Calculated properties

DyFeO3 (R3c)
functional: hybrid HSE06, at 300 K with vibrations
volume at 300 K with vibrations by HSE06: 11.73 Å³ per atom
observed: DyFeO3 (Pnma): volume = 11.31 Å³/atom (293 K, diffraction)